Calculated properties

compound	space group	system	experimental value	method	remark	result
Pb4CdSnS6	P2/m	-	-	DFT-PBEsol	without LO-TO splitting	ω_max(Γ) 238 cm⁻¹
BaSc4O7	Pmmn	-	-	SevenNet-l3i5 (machine-learned potential)	without LO-TO splitting	ω_max(Γ) 675 cm⁻¹
manganese phosphorus trisulfide (MnPS3)	C2/m	-	a = 6.077, b = 10.524, c = 6.796 Å (on the paper's own axes)	r2SCAN+rVV10	-	unit cell dimension a 6.024 angstrom; unit-cell parameter b 10.44 angstrom; lattice parameter c 6.767 angstrom; ρ 2.972 g/cc; mean NN distance 2.139 angstrom; β angle of the conventional unit cell 107.0 deg
Y4BiS3	I4/mmm	-	-	vdW-DF3-opt1	-	ΔEf -1.81 eV/atom
Pb4GeS2Se3	R-3m	-	-	AM05+U	-	mean atomic volume 26.0 Å^3/atom
VS2H	R3m	uniaxial ε_[1-100] = +3%, ε⊥ = 0	-	DFT-r2SCAN	doubtful	electron effective mass m* 1.57 m_e
Pt5Ag3	Amm2	-	-	PET-OMat-S (machine-learned potential)	-	softest optical mode frequency at q = 0 (negative if unstable) 70.45 cm⁻¹
AuPd4	I4/mmm	-	-	DFT-PBEsol	-	density of states N(E) averaged over approximately EF ± 0.2 eV 1.716 states/eV per atom; Hill shear modulus 50.08 GPa; isotropic Young's modulus in the Voigt–Reuss–Hill (VRH) scheme 138.6 GPa; C11 289.7 GPa; C12 129.0 GPa; C13 178.7 GPa
ferroelectric LiTaO3	R3c	+2% uniaxial strain along [1-100]	unstrained LiTaO3 (R3c): smallest direct gap 4.9 eV (298 K)	DFT-HSE06	-	computed direct band gap 5.257 eV; reciprocal of the direction-averaged inverse hole effective mass 2.005 m_e; E_strained − E_unstrained 2.505 meV per atom; uniaxial stress (+ tensile, − compressive) 4.135 GPa
Co5CuTi6	Cmmm	-1% biaxial strain parallel to (100)	-	DFT-PBEsol	-	density of states N(E) averaged over approximately EF ± 0.4 eV 1.122 states/eV per atom; spin polarization near EF 10.19 %; largest on-site spin moment 0.721 μB; E_strained − E_unstrained 2.107 meV per atom; mean in-plane normal stress in the tension-positive convention -2.446 GPa
Nb4W2CoNi	R-3m	-	-	DFT-r2SCAN	-	mean atomic volume 15.9 Å^3/atom
SrNdPd2As2	Imm2	-	-	MACE-MPA-0 (machine-learned potential)	-	ΔEf -1.08 eV/atom
C15 ZrFe2	-	-	-	HISS	-	computed Eg 0.00 eV
V5Ru3	P4/mmm	-	-	DFT-PBEsol	-	ΔEf -0.28 eV/atom
Ag3BiSe4	Pc	-	-	DFT-HSE06	doubtful: it includes the strain energy of another functional's geometry	ΔEf -0.05 eV/atom
Lu2Zr2S7	Fd-3m	in the La2Zr2S7 lattice	-	DFT-HSE06	-	computed direct band gap 1.601 eV